Calculations on cadmium selenogallate in R3 with r²SCAN+rVV10 yield a calculated bandgap of 1.83 eV. Experimentally, CdGa2Se4 (defect chalcopyrite, I-4) has a band gap of 2.43 eV (298 K).

Calculations on As1 Nb7 Ni1 O32 V7 in P1 with r²SCAN+U yield a calculated bandgap of 0.57 eV.

With HSE06 hybrid DFT, we obtain for M-fergusonite lutetium orthoniobate a calculated bandgap of 5.30 eV.

With HSEsol, we obtain for Al2 Hf1 O5 in Cmcm a calculated bandgap of 6.82 eV.

With DD-r²SCANH with spin-orbit coupling, we obtain for alpha-bismuth tin oxide in Cc a calculated bandgap of 3.99 eV. In the lab, Bi2Sn2O7 (phase not stated) shows an optical gap of 2.75 eV (Tauc plot, hydrothermal powder, UV-vis diffuse reflectance).

With HSE06 hybrid DFT, we obtain for Al2 As4 Ge1 Mg1 in Pmn2$_1$ a calculated bandgap of 1.68 eV.

With r2SCAN meta-GGA, we obtain for AlSiCN in P3m1 a calculated bandgap of 3.57 eV.

Calculations on FeSe in I-4m2 with HSE06 hybrid DFT yield a calculated bandgap of 2.57 eV.

Calculations on Al1 Cs3 O3 in C2/m with GW (G0W0@r²SCAN) yield a calculated bandgap of 5.10 eV.

With DD-r²SCANH with spin-orbit coupling, we obtain for Al10 Be1 Ga2 O24 Zn5 in C2 a calculated bandgap of 7.62 eV.

Calculations on Bi1 Nb3 O10 in P-1 with HSE06 hybrid DFT yield a calculated bandgap of 2.76 eV.

With r²SCANh, we obtain for Ge7 S32 Si8 Ti1 in P-4 a calculated bandgap of 2.81 eV.

Calculations on KLa2AuO5 in P4/mbm with HSE06 hybrid DFT yield a calculated bandgap of 3.69 eV.

Calculations on Ba1 Be1 Se2 in I-42d with r²SCANh yield a calculated bandgap of 2.63 eV.

With r2SCAN meta-GGA, we obtain for Fe3 Si6 Y2 in P-3m1 a calculated bandgap of 0.00 eV.

Calculations on Cs3 Nb1 Se4 in Pnma with HSE06 hybrid DFT yield a calculated bandgap of 2.99 eV.

Calculations on Ni15 Si4 Ti1 in P4/mmm with r2SCAN meta-GGA yield a calculated bandgap of 0.00 eV.

With HSE06 hybrid DFT, we obtain for Ca1 O6 Te1 Ti1 in P312 a calculated bandgap of 4.31 eV.

Calculations on S1 Sc1 Se1 in P2$_1$/c with HSE06 hybrid DFT yield a calculated bandgap of 1.23 eV.

Calculations on MoTeSe in P-3m1 with HSE06 hybrid DFT yield a calculated bandgap of 0.88 eV.

With HSE06 hybrid DFT, we obtain for magnesium metaniobate in P3 a calculated bandgap of 4.86 eV. In experiments on MgNb2O6 (Pbcn), the optical gap is 4.2 eV (single crystal, 15 K, optical absorption edge).

With HSE06 hybrid DFT, we obtain for LaYAl2O6 in Pmn21 a calculated bandgap of 6.25 eV.

With HSEsol, we obtain for chalcopyrite zinc silicon diarsenide a calculated bandgap of 1.66 eV. In experiments on it, the band gap is 1.7 eV (chalcopyrite, 300 K, direct).

With DD-r²SCANH with spin-orbit coupling, we obtain for B2 Cl1 Mg2 N5 Y2 in R-3m a calculated bandgap of 3.65 eV.

With HSE06 hybrid DFT, we obtain for Cd5ZnO6 in C2/m a calculated bandgap of 1.02 eV. As measured, Cd5ZnO6 (alloy, Fm-3m) has a band gap of 1.09 eV (film, ARPES).

With HSE06 hybrid DFT, we obtain for Al4 As5 In1 Te1 Zn1 in Pmn2$_1$ a calculated bandgap of 1.99 eV.

Calculations on Fe17V2O4(PO4)11 in P1 with r²SCAN+U yield a calculated bandgap of 1.08 eV.

With HSE06 hybrid DFT, we obtain for BaB$_2$C$_5$H$_2$ in C2/m a calculated bandgap of 0.00 eV.

Calculations on Ge1 Na2 S4 Sr1 in Fmm2 with HSEsol yield a calculated bandgap of 3.47 eV. Measurements on Ge1 Na2 S4 Sr1 (R3c) find an optical gap of 3.8 eV (at an unstated temperature, from the absorption edge).

With r2SCAN meta-GGA, we obtain for Pd1 Ra1 Si1 in Pnma a calculated bandgap of 0.00 eV.

With r²SCAN+rVV10, we obtain for Ba6 F6 O6 W1 in R-3 a calculated bandgap of 3.71 eV.

With r²SCAN+rVV10, we obtain for C1 F3 N2 O3 S2 Se2 in P2$_1$/c a calculated bandgap of 1.59 eV.